Crystal & Symmetry & Case & Method & Remark & Result & experimental value \\
\hline
MgAl2O4 spinel & Fd-3m & - & r2SCAN+rVV10 & - & volume per atom 9.4 Å³ per atom & volume 9.42 Å³/atom (diffraction) \\
RbCu$_2$VS$_4$ & Ama2, no. 40 & - & r2SCANh & - & lattice constant a 7.415 Å; cell length b 18.394 Å; c 5.399 Å & a = 7.382, b = 18.187, c = 5.413 Å (293 K, diffraction, on the paper's own axes) \\
1T-VSe$_2$ & - & - & LDA, Reuss's bound, as under hydrostatic pressure & - & compression modulus 42 GPa & bulk modulus 46.5 GPa (1T trigonal, 300 K, high-pressure powder x-ray diffraction) \\
Li2CdGeS4 & Pmn21 & - & HSEsol & - & volume per atom 20.8 Å³ per atom & volume 21.10 Å³/atom (296 K, diffraction) \\
KY(TeO$_3$)$_2$ & Pnma, no. 62 & - & HSEsol & - & lattice constant a 13.435 Å; cell length b 5.970 Å; c 8.517 Å & a = 13.563, b = 5.991, c = 8.56 Å (298 K, diffraction, on the paper's own axes) \\
beta-RuP$_4$ & - & - & rVV10 & - & volume per atom 16.3 Å³ per atom & volume 15.44 Å³/atom (diffraction) \\
Tl2BiP2S7 & C2/c & - & PBE+D3 & D3 may have made this false & volume per atom 25.4 Å³ per atom & volume 25.30 Å³/atom (175 K, diffraction) \\
Pt & - & - & r2SCAN+rVV10 & - & net spin moment 0.00 μB per atom & - \\
KLuW$_2$O$_8$ & C2/c, no. 15 & - & HSE & the highest polar mode's & long-wavelength transverse optical (TO) phonon frequency 951 1/cm & - \\
spinel CdCr2O4 & Fd-3m & - & HSE06+D3 & of the electrons alone, at long wavelengths & refractive index 2.11; optical birefringence 0.000 & - \\
double perovskite Ba2MgWO6 & Fm-3m & on the r2SCAN structure & r2SCAN with independent particles and HSE06's gap & - & electronic dielectric constant 4.35 & - \\
CsCl-type CsBr & Pm-3m & - & rev-vdW-DF2 & without LO-TO splitting & top zone-centre optical mode 74 1/cm & highest zone-centre phonon 76.39 cm⁻¹ (measured phonon dispersion) \\
rutile-type CoF$_2$ & - & - & RPBE & - & compression modulus 85 GPa & bulk modulus 102 GPa \\
hexagonal close-packed Tm & - & - & DFT-LDA & 4f moments left out & local spin moment on Tm 0.00 μ_B & ordered moment 7 μB (hexagonal, for Tm, neutron diffraction) \\
CsMnBr$_3$ & P6$_3$/mmc, no. 194 & - & DFT-LDA & in its own antiferromagnetic order & net spin moment 0.00 μB per atom & - \\
La$_2$O$_2$Te & I4/mmm, no. 139 & - & GGA-PBE & - & E$_f$ -3.00 eV/atom & - \\
Y3Fe5O12 & Ia-3d & - & revPBE & - & volume per atom 12.2 Å³ per atom & volume 11.84 Å³/atom (diffraction) \\
Be & P6$_3$/mmc, no. 194 & - & r2SCAN+rVV10 & the same as without the splitting, since it has no polar mode & highest zone-center phonon frequency with LO-TO splitting 713 1/cm & - \\
NZP-type RbTi$_2$(PO$_4$)$_3$ & - & - & BEEF-vdW & - & isotropic shear modulus 57.0 GPa; E$_{iso}$ 146 GPa; isotropic transverse contraction ratio 0.283; elastic constant C$_{11}$ 161 GPa; elastic constant C$_{12}$ 64.2 GPa; elastic constant C$_{13}$ 93.0 GPa & - \\
pyrite-type PtSb2 & Pa-3 & - & PBE0 & - & T$_D$ 321 K & Debye temperature 325 K (single crystal, 300 K, calorimetric, approximate, heat capacity) \\
CsSnI$_3$ & Pnma, no. 62 & - & GGA-PBE & it relaxed far from the starting structure & lattice constant a 8.949 Å; cell length b 12.508 Å; c 8.679 Å & a = 10.35, b = 4.763, c = 17.684 Å (300 K, X-ray diffraction, on the paper's own axes) \\
LiI & Fm-3m & - & PBE0 & - & compression modulus 20 GPa & bulk modulus 16.8 GPa (piston volume) \\
xenotime TbPO$_4$ & - & - & PBE0 & - & highest zone-center phonon frequency with LO-TO splitting 1200 1/cm & - \\
pyrochlore Yb$_2$Ti$_2$O$_7$ & - & - & r2SCANh & - & local spin moment on Yb 0.95 μ_B & ordered moment 0.87 μB (for Yb, neutron powder diffraction) \\
chalcopyrite ZnSnP$_2$ & - & - & GGA-PBEsol & - & isotropic shear modulus 40.7 GPa; E$_{iso}$ 103 GPa; isotropic transverse contraction ratio 0.265; elastic constant C$_{11}$ 108 GPa; elastic constant C$_{12}$ 55.1 GPa; elastic constant C$_{13}$ 55.0 GPa & - \\
RbAg$_2$SbS$_4$ & P3$_2$21, no. 154 & - & r²SCAN & - & atomization energy per atom 3.09 eV/atom & - \\
CaMn$_2$O$_4$ marokite & - & - & vdW-DF3-opt2 & - & volume per atom 10.8 Å³ per atom & volume 10.64 Å³/atom (2 K, diffraction) \\
La$_5$Ge$_3$ & P6$_3$/mcm, no. 193 & - & GGA-PBE & - & volume per atom 30.6 Å³ per atom & - \\
PbBrF & P4/nmm & - & vdW-DF-cx & - & isotropic shear modulus 19.6 GPa; E$_{iso}$ 51.7 GPa; isotropic transverse contraction ratio 0.322; elastic constant C$_{11}$ 78.9 GPa; elastic constant C$_{12}$ 43.0 GPa; elastic constant C$_{13}$ 39.3 GPa & - \\
AlN & F$\bar{4}$3m, no. 216 & - & revPBE+D3 & - & lattice constant a 4.361 Å & a = 4.38 Å (zincblende, metastable polytype) \\
α-Ti$_2$O$_3$ & - & - & MS2 & - & volume per atom 10.3 Å³ per atom & volume 10.44 Å³/atom (diffraction) \\
LiCuVO4 & Imma & - & PBE+D3 & - & local spin moment on Cu 0.58 μ_B & ordered moment 0.31 μB (orthorhombically distorted inverse spinel, single crystal, for Cu, elastic neutron diffraction) \\